Calculated properties

* lautite (CuAsS) [Pnma], (100) surface, 5.6 Å film: DFT-LDA mean distance to the closest neighbouring atom 2.205 Å, distance between the top and bottom atomic planes of the slab 3.951 Å, shortest interatomic distance d_min 2.184 Å
* trigonal ordered Sn1.5Ge0.5C [P3m1], (11-20) facet, 3.7 Å film: DFT (PBEsol) CBM depth below vacuum 4.22 eV
* rock-salt calcium monotelluride [Fm-3m], (110) facet, 6.7 Å film: LAK CBM depth below vacuum 2.94 eV; vs lab value: CaTe (Fm-3m): electron affinity 3.53 eV (temperature dependence of conductivity and thermionic emission)
* orthorhombic Al5CoNi3Ru [Amm2]: DFT (PBE) V/N 12.4 Å³/atom